Calculated properties

compound; symmetry; case; experiment; method; result
HfVSe2Te2; -; sheet, -1% uniaxial strain along a shortest lattice vector; -; DFT-PBEsol; "density of states within about 0.2 eV of the Fermi level 0.517 states/eV per atom; spin polarisation near the Fermi level 66.63 %; largest spin moment on one atom 1.433 μB"
tetragonal RbLiSn2Cl6; P4/mmm; pressure: 3 GPa; -; RPBE; hole mass (harmonic mean over directions) 0.101 m_e
wurtzite zinc sulphide; -; -; volume 19.81 Å³/atom (diffraction); DFT-PBEsol; volume 19.2 Å³ per atom
CsNaSnF6; P3m1; -; -; DFT-PBEsol; formation energy -2.68 eV per atom
monoclinic CrBiMoSb3; Pm; -; -; MACE-MPA-0 (machine-learned potential); "shear modulus (Hill average) 36.17 GPa; Young's modulus (Hill average) 90.46 GPa"
tetragonal Pb2HfSnO6; I4mm; -; -; DFT-PBEsol; volume 13.9 Å³ per atom
monoclinic GaAl2N3; Cm; -1.5% equibiaxial strain in (010); -; DFT (LDA); electron effective mass 0.29 electron masses
monoclinic AlB7N6P2; Cm; pressure: 1.5 GPa; -; PBE+D3(BJ); calculated smallest direct gap 0.815 eV
rhombohedral ScInN2; R-3m; -; -; revPBE; bulk modulus 170 GPa
PtReSe2Te2; Pm; -; -; r2SCAN+rVV10; formation energy -0.12 eV per atom
ZnSiSb2; R3m; -; -; DFT-PBEsol; "density of states within about 0.2 eV of the Fermi level 0.220 states/eV per atom; mean Fermi velocity 4.815 10⁵ m/s"
hexagonal WReS4; P-6m2; pressure: 2 GPa; -; rev-vdW-DF2; change in volume -4.133 %
trigonal Al2NAs; P3m1; -; -; r2SCAN+D3(BJ); density of states within about 0.4 eV of the Fermi level 0.216 states/eV per atom
HfV2O7; Pa-3; +1.6% biaxial strain in the (111) plane; -; DFT-HSE06; calculated smallest direct gap 4.022 eV
trigonal Cu4InGa3O8; P-3m1; -; -; SevenNet-l3i5 (machine-learned potential); formation energy -1.25 eV per atom
InSc5GaN7; Cm; -; -; PET-OMat-S+D3(BJ) (machine-learned potential); "shear modulus (Hill average) 125.0 GPa; Young's modulus (Hill average) 310.2 GPa; Poisson's ratio (Hill average) 0.241; longitudinal speed of sound in a polycrystal 8.264 km/s; transverse speed of sound in a polycrystal 4.828 km/s; elastic Debye temperature 712.0 K"
zinc-blende BP; F-43m; -; BP (F-43m): smallest direct gap 4.25 eV (film, photo- and electroreflectance); DFT-r2SCAN; calculated smallest direct gap 3.599 eV
monoclinic zirconium dioxide; C2/m; -; -; LAK; hole mass (harmonic mean over directions) 4.122 m_e
AlB2-type ScB2; P6/mmm; -; density 3.67 g/cm³ (hexagonal, theoretical density), a = 3.15, c = 3.52 Å (diffraction); DFT-r2SCAN; "density 3.649 g/cm³; mean distance to the nearest neighbour 2.056 Å; lattice constant a 3.146 Å; lattice constant c 3.534 Å; mean distance from the Sc site to its 12 nearest neighbours 2.534 Å"
2H-SnS2; P-3m1; +1% uniaxial strain along [1-100]; -; PBEsol+D3; volume 21.9 Å³ per atom
monoclinic In6PAs4Sb; Pm; +2% equibiaxial strain in (001); -; PET-OMAD-S+D3(BJ) (machine-learned potential); "energy relative to the unstrained cell 7.522 meV/atom; mean in-plane stress, positive in tension 2.104 GPa"
rutile HfO2; P42/mnm; -; HfO2 (P21/c): volume 11.53 Å³/atom (diffraction); PET-OMat-S (machine-learned potential); volume 12.7 Å³ per atom
Zn3GeO4; R3m; +1.5% biaxial strain in the (0001) plane, other dimensions held; -; vdW-DF2; "energy relative to the unstrained cell 4.617 meV/atom; mean in-plane stress, positive in tension 3.341 GPa"
trigonal WMoO4; P-3m1; -; -; rev-vdW-DF2; "density 8.254 g/cm³; mean distance to the nearest neighbour 2.044 Å; lattice constant a 2.825 Å; lattice constant c 20.02 Å; mean distance from the O site to its 3 nearest neighbours 2.044 Å"